DFT results

Ga<sub>3</sub>AlP<sub>2</sub>Sb<sub>2</sub> (P3m1, no. 156) (lattice fixed to that of Ga<sub>3</sub>AlAs<sub>2</sub>Sb<sub>2</sub>) was studied in DFT (r2SCAN), where its avg. NN distance r<sub>NN</sub> equals 2.501 angstrom and its average P-site bond length (4 nearest neighbors) equals 2.489 angstrom.
Within DFT (PBEsol), Ta<sub>3</sub>P<sub>5</sub> (Cmcm, no. 63) (+3% equibiaxial strain in (010)) (remark: doubtful: it relaxed to a cell whose proportions differ from the given one's by over 8%) is found to have a min. optical phonon freq. at Γ (imag. as negative) of 38.81 cm-1.
CaRuPtSi<sub>2</sub> (I-4m2, no. 119) was studied in HSE12, where its DOS near E<sub>F</sub> (about ±0.2 eV) equals 0.213 states/eV per atom.
Within PBEsol+SOC, EuAgTeF (P4/nmm, no. 129) is found to have a net magnetization of 1.7 Bohr magnetons per atom.
Hf3Se4Te2 (C2/m) (-4.5% biaxial strain in the (100) plane, other dimensions held) was studied in rVV10, where its calculated electronic band gap equals 0.0 eV.
Within HSE12, VMo<sub>3</sub> (P4/mmm, no. 123) is found to have a mean atomic volume of 15 Å3/atom.
Zr4Mo4Al3Ga (Amm2) (-2.4% biaxial strain in the (001) plane) was studied in DFT (r2SCAN), where its DOS near E<sub>F</sub> (about ±0.4 eV) equals 0.502 states/eV per atom and its ⟨σ<sub>∥</sub>⟩ (tension positive) equals -7.301 GPa.
Within HSEsol+SOC, NbZn<sub>6</sub>Sn (P4/mmm, no. 123) is found to have a DOS near E<sub>F</sub> (about ±0.2 eV) of 0.321 states/eV per atom.
Within DFT (r2SCAN), Cu<sub>2</sub>Ag (Fd-3m, no. 227) is found to have a mean atomic volume of 14 Å3/atom.
CaPtNiGa<sub>2</sub> (I-4m2, no. 119) was studied in DFT (PBEsol), where its mean atomic volume equals 17 Å3/atom.
Within N12, chalcopyrite zinc germanium dinitride is found to have a min. optical phonon freq. at Γ (imag. as negative) of 180.1 cm-1, a mean electronic dielectric constant ε<sub>∞</sub> of 5.652 and a n<sub>∞</sub> (orientational average) of 2.377. In the lab, ZnGeN2 (alloy, P63mc) shows a refractive index of 2.35 (film, at 632.8 nm, rutile prism coupling).
Within DFT (LDA), MoRh2Cu (Pmmm) (remark: doubtful: it includes the strain energy of another functional's geometry) is found to have a ΔH<sub>f</sub> of -0.1 eV per atom.
FrInTe<sub>2</sub> (P6<sub>3</sub>/mmc, no. 194) was studied in MS0, where its mean atomic volume equals 39 Å3/atom.
Within DFT (r2SCAN), Pb<sub>4</sub>CdSe<sub>5</sub> (I4/m, no. 87) is found to have a Γ-point frequency of the computational cell's topmost phonon branch of 142.2 cm-1.
Within DFT (r2SCAN), LiBaAgVSe<sub>4</sub> (I-4, no. 82) is found to have a DOS near E<sub>F</sub> (about ±0.2 eV) of 0.386 states/eV per atom, a spin polarization ratio near the Fermi energy of 99.81 % and a max. atomic spin moment m<sub>s</sub> of 1.184 μB.
TaO2F (Imma) was studied in DFT (PBEsol), where its min. optical phonon freq. at Γ (imag. as negative) equals 25.30 cm-1, its mean electronic dielectric constant ε<sub>∞</sub> equals 4.330 and its n<sub>∞</sub> (orientational average) equals 2.081.